{"formula": "CaNi3ZnAl", "sg": "P2/m", "case": "-1.5% uniaxial strain along [100]", "xc": "DFT-LDA", "DOS within ~0.2 eV of EF [states/eV per atom]": 0.543, "strain energy [meV per atom]": 1.721, "applied uniaxial stress (σ > 0 for tension) [GPa]": -2.679}
{"formula": "zinc-blende AlSb", "case": "-3% uniaxial strain along [111]", "expt.": "unstrained AlSb (F-43m): volume = 28.86 Å³/atom (diffraction)", "xc": "DFT-LDA", "V/N [Å3/atom]": 28.0}
{"formula": "MnPb4", "sg": "Im-3m", "xc": "DFT-LDA", "formation energy from the elements [eV/atom]": 0.35}
{"formula": "Ba-Sr-Ca-Cd compound Ba₂SrCa₇Cd₂", "sg": "No. 107", "xc": "HSEsol+SOC", "theoretical E_gap [eV]": 0.00}
{"formula": "B₇N₄P₃", "sg": "No. 119", "xc": "DFT (PBEsol)", "lowest zone-centre optic mode frequency (negative when imaginary) [cm-1]": 185.8, "mean κ_lat (T = 300 K) [W/mK]": 114.5, "phonon thermal conductivity κph in the plane normal to c at 300 K [W/mK]": 139.6, "Tr(κL)/3 at 300 K with zero isotopic mass variance [W/mK]": 124.0}
{"formula": "indium aluminum phosphide In₅AlP₆", "sg": "No. 25", "xc": "PET-OMAD-S (machine-learned potential)", "remark": "without LO-TO splitting", "highest Γ-point phonon frequency [cm-1]": 407}
{"formula": "scandium bismuth telluride Sc₄BiTe₄", "sg": "No. 12", "xc": "PET-MAD-S 1.6 (machine-learned potential)", "formation energy from the elements [eV/atom]": -1.32}
{"formula": "Ti2Nb4C3", "sg": "P-3m1", "xc": "r2SCAN+SOC", "DOS within ~0.2 eV of EF [states/eV per atom]": 0.816}
{"formula": "indium gallium antimonide In₃GaSb₄", "sg": "No. 115", "xc": "DFT-LDA", "formation energy from the elements [eV/atom]": -0.11}
{"formula": "magnesium tantalum nitride Mg₂TaN₃", "sg": "No. 12", "xc": "DFT (PBEsol)", "static dielectric constant κ": 53.6}
{"formula": "Ni-Pd-Pt compound Ni₄PdPt₃", "sg": "No. 139", "xc": "HSEsol", "DOS within ~0.2 eV of EF [states/eV per atom]": 0.368, "electron spin polarization in an energy window around EF [%]": -40.27, "largest local spin magnetic moment μ_spin [μB]": 1.279}
{"formula": "PdPtF6", "sg": "R-3", "case": "+1% uniaxial strain along [0001], other dimensions held", "xc": "HSE06 hybrid DFT", "remark": "doubtful: it relaxed to a cell whose proportions differ from the given one's by over 8%", "theoretical E_gap [eV]": 0.00}
{"formula": "In₃GaS₄Te₂", "sg": "No. 1", "xc": "DFT (PBEsol)", "remark": "doubtful", "relative permittivity εr (electronic contribution, averaged over directions)": 7.356, "n_avg (long-wavelength limit, mean over directions)": 2.712}
{"formula": "chalcopyrite MgSiSb₂", "xc": "DFT (PBEsol)", "V/N [Å3/atom]": 30.0}
{"formula": "Mg₅S₄Te", "sg": "No. 119", "case": "+0.75% biaxial strain in the (001) plane", "xc": "mBEEF", "theoretical direct gap Eg,dir [eV]": 2.998}
{"formula": "Cr2MoVN4", "sg": "P3m1", "case": "+0.8% biaxial strain in the (0001) plane", "xc": "TM", "V/N [Å3/atom]": 8.8}